Compound, Symmetry, measured, Theory, Remark, Result
calcite-type ferric borate, -, -, PBE+U, -, magnetic moment 0.00 μB per atom
orthorhombic CsCuThTe₃, Cmcm, -, r2SCAN+rVV10, -, density 6.25 g/cm³; energy above competing phases -42 meV/atom; cohesive energy 4.32 eV/atom
Ag2CdSiS4, Pmn21, -, HSE06, -, formation energy -0.58 eV per atom
trigonal Ca₃U₂Cl₁₂, P-3, -, r2SCAN+rVV10, -, volume 24.1 Å³ per atom
monoclinic Sr₂SiS₄, P2₁/m, -, r2SCAN, -, formation energy -1.82 eV per atom
PbSbO2Cl, Cmcm, volume = 18.69 Å³/atom (diffraction), HSE06+D3, -, volume 18.1 Å³ per atom
hexagonal MnBe₂, P6₃/mmc, -, r2SCAN, -, volume 9.3 Å³ per atom
cubic yttrium hexaboride, Pm-3m, -, r2SCAN, -, formation energy -0.46 eV per atom
hexagonal TmIr₃B₄, P6₃/m, -, PBE, -, bulk modulus 254 GPa
BaEr2NiO5, Immm, -, PBE, 4f moments left out, magnetic moment 0.00 μB per atom
monoclinic Ag₃CoF₆, C2/m, -, r2SCAN+U, -, density 5.48 g/cm³
orthorhombic KMn₃O₆, Cmcm, -, r2SCAN, -, volume 13.9 Å³ per atom
cubic LiCo₂Sn, Fm-3m, -, r2SCAN, -, density 7.38 g/cm³; energy above competing phases 249 meV/atom; cohesive energy 3.49 eV/atom; states at Fermi level 0.39 per eV per atom
triclinic Fe₅Ge₃O₁₂, P1, -, r2SCAN+U, -, formation energy -1.73 eV per atom
tetragonal RbIn₂Cl₂F₅, I4/mmm, -, r2SCAN+rVV10, -, volume 20.1 Å³ per atom
triclinic Al₂Si₃O₈(OH)₂·H₂O, P1, -, "r2SCAN+D4, at 300 K with vibrations", -, volume at 300 K with vibrations by r2SCAN 10.08 Å³ per atom
hexagonal RbHgSb, P-6m2, -, HSEsol, -, density 6.19 g/cm³; energy above competing phases 7 meV/atom
orthorhombic W₂FeCoP₂, Pmc2₁, -, PBE, -, density 12.36 g/cm³; energy above competing phases 0 meV/atom; cohesive energy 6.07 eV/atom; states at Fermi level 0.85 per eV per atom
rhombohedral BiGa₃S₆, R3, -, r2SCAN, -, density 4.01 g/cm³; energy above competing phases 86 meV/atom; cohesive energy 3.48 eV/atom
Ca5Pt2Cd, I4/mcm, -, r2SCAN, -, volume 28.0 Å³ per atom
tetragonal LiHgAlCl₄, I-4, -, HSEsol, -, calculated band gap 4.85 eV
Rb5SbO4F2, Amm2, -, r2SCAN+rVV10, -, magnetic moment 0.00 μB per atom
tetragonal ZrIn₃, I4/mmm, -, r2SCAN, -, shear modulus 49 GPa; Young's modulus 124 GPa
monoclinic BaBi₃Fe₄O₁₂, Pm, -, r2SCAN+U, -, density 7.15 g/cm³; energy above competing phases 68 meV/atom; states at Fermi level 0.15 per eV per atom
trigonal Tl₂Hf₅Se₈Br₆, P-3, -, r2SCAN+rVV10, -, calculated band gap 0.88 eV
AuTl, P6/mmm, -, r2SCAN, -, volume 26.3 Å³ per atom
cubic KOsO₃, Pm-3m, -, r2SCAN+rVV10, -, largest atomic moment 0.97 μB; magnetisation 0.00 T; lead of parallel spins over the best other order -173 meV per magnetic atom
trigonal K₁₀Nb₁₀V₆O₄₅, P-3m1, -, r2SCAN+rVV10, -, volume 14.5 Å³ per atom
Y2FeSnO7, C2/m, -, r2SCAN+U, -, density 5.80 g/cm³; energy above competing phases 32 meV/atom
BaPt3ZnAl4, Cmcm, -, PBEsol, -, formation energy -0.83 eV per atom
rhombohedral CsInI₃, R-3, -, r2SCAN+rVV10, -, volume 44.7 Å³ per atom
MgCuP, Pnma, -, r2SCAN, -, density 4.48 g/cm³; energy above competing phases -15 meV/atom; cohesive energy 3.51 eV/atom